## Ba2H3NO6 (P-62m)
WC results
V/N: 12.7 Å³ per atom
lab value: volume 13.09 Å³/atom (150 K, diffraction)

## IrRuCl6, free-standing 2D crystal, uniaxial strain of +2% parallel to the shortest primitive vector, no Poisson relaxation
PW91 results
net magnetization: 0.12 μB per atom